{"formula": "monoclinic HO₂Y", "xc": "DFT-PBE", "volume per atom [Å³ per atom]": 11}
{"formula": "BaSrTi2O6", "sg": "P4/mmm", "case": "1 + 1 superlattice", "xc": "DFT-PBE", "volume per atom [Å³ per atom]": 13}
{"formula": "KNaLi2Cl2I2", "sg": "R3m", "case": "1 + 1 superlattice", "xc": "PET-MAD-S 1.6+D3(BJ) (machine-learned potential)", "volume per atom [Å³ per atom]": 26}
{"formula": "GeSiW", "sg": "Cmme", "case": "2 + 2 superlattice", "xc": "r²SCAN+D3(BJ)", "volume per atom [Å³ per atom]": 14}
{"formula": "Ba₂BrF₂I", "sg": "P4mm", "case": "1 + 1 superlattice", "xc": "PET-MAD-S 1.6 (machine-learned potential)", "volume per atom [Å³ per atom]": 28}
{"formula": "ordered Al₀.₅Ga₀.₅P₀.₅As₀.₅", "sg": "P4̄m2", "case": "4 + 4 superlattice", "xc": "GFN1-xTB (tight binding)", "volume per atom [Å³ per atom]": 22}
{"formula": "BaHfO₆SnSr", "sg": "P4mm", "case": "1 + 1 superlattice", "xc": "MACE-MPA-0 (machine-learned potential)", "volume per atom [Å³ per atom]": 14}
{"formula": "BaSrPt2As2", "sg": "P-6m2", "case": "2 + 2 superlattice", "xc": "DFT (LDA)", "volume per atom [Å³ per atom]": 24}
{"formula": "ScGaInN3", "sg": "Pc", "case": "2 + 2 superlattice", "xc": "DFT-PBEsol", "volume per atom [Å³ per atom]": 14}
{"formula": "hexagonal close-packed Al", "experiment": "Al (Fm-3m): volume = 16.60 Å³/atom (diffraction)", "xc": "DFT-PBE", "volume per atom [Å³ per atom]": 17}
{"formula": "ordered SnSe₀.₅Te₀.₅", "sg": "R3̄m", "xc": "PET-OMAD-S (machine-learned potential)", "volume per atom [Å³ per atom]": 29}
{"formula": "ordered In₀.₅Ga₀.₂₅Al₀.₂₅As", "sg": "P4̄m2", "xc": "DFT-PBEsol", "volume per atom [Å³ per atom]": 25}
{"formula": "ZrWN2", "sg": "P-3m1", "xc": "SevenNet-0 (machine-learned potential)", "volume per atom [Å³ per atom]": 11}
{"formula": "CuAu-ordered In₀.₅Ga₀.₅Sb", "case": "1 + 1 superlattice", "xc": "DFT (r2SCAN)", "volume per atom [Å³ per atom]": 32}
{"formula": "Li2TaNbO6", "sg": "R3", "case": "1 + 1 superlattice", "xc": "DFT-PBEsol", "volume per atom [Å³ per atom]": 10}
{"formula": "NaSbSe₂", "sg": "Pmmn", "xc": "DFT (r2SCAN)", "volume per atom [Å³ per atom]": 26}
{"formula": "ordered AlAs₀.₅P₀.₅", "sg": "Pmmm", "case": "3 + 3 superlattice", "xc": "DFT-PBE", "volume per atom [Å³ per atom]": 17}
{"formula": "N₂OSiZr", "sg": "Cc", "xc": "DFT (r2SCAN)", "volume per atom [Å³ per atom]": 15}
{"formula": "Li3PSe4", "sg": "I-42m", "xc": "DFT-PBE", "volume per atom [Å³ per atom]": 23}
{"formula": "cubic BaO₃Zr", "experiment": "volume = 14.73 Å³/atom (diffraction)", "xc": "DFT-PBEsol", "volume per atom [Å³ per atom]": 15}
{"formula": "AsCdMg₂P", "sg": "P4̄m2", "case": "2 + 2 superlattice", "xc": "PBE+D3", "volume per atom [Å³ per atom]": 21}
{"formula": "O₂Sr", "sg": "I4/mmm", "experiment": "volume = 13.76 Å³/atom (diffraction)", "xc": "PBE+D3", "volume per atom [Å³ per atom]": 14}
{"formula": "ordered Cd₀.₂₅Mg₀.₂₅Zn₀.₅Se", "sg": "P3m1", "xc": "revPBE", "volume per atom [Å³ per atom]": 27}
{"formula": "Au₃CuSb₂Sn₂", "sg": "P2", "case": "2 + 2 superlattice", "xc": "PET-OMAD-S (machine-learned potential)", "volume per atom [Å³ per atom]": 22}
{"formula": "Al2SbAs", "sg": "P-4m2", "case": "3 + 3 superlattice", "xc": "PET-OMAD-S (machine-learned potential)", "volume per atom [Å³ per atom]": 26}
{"formula": "CHfNTi", "sg": "P4/mmm", "xc": "MACE-MPA-0 (machine-learned potential)", "volume per atom [Å³ per atom]": 11}
{"formula": "MoN₂V", "sg": "P3̄m1", "xc": "DFT-PBEsol", "volume per atom [Å³ per atom]": 9}
{"formula": "AgPt", "sg": "Pmmm", "case": "3 + 3 superlattice", "xc": "DFT-PBE", "volume per atom [Å³ per atom]": 17}
{"formula": "SSeW", "sg": "P6̄m2", "xc": "PET-OMAD-S+D3(BJ) (machine-learned potential)", "volume per atom [Å³ per atom]": 18}
{"formula": "Ti2PdPtGeSi", "sg": "Pmm2", "case": "1 + 1 superlattice", "xc": "DFT-PBE", "volume per atom [Å³ per atom]": 17}
{"formula": "WMoSe2S2", "sg": "P3m1", "case": "2 + 2 superlattice", "xc": "PET-OMat-S+D3(BJ) (machine-learned potential)", "volume per atom [Å³ per atom]": 19}
{"formula": "N₃Sc₂Y", "sg": "P3̄m1", "xc": "PET-OMAD-S (machine-learned potential)", "volume per atom [Å³ per atom]": 12}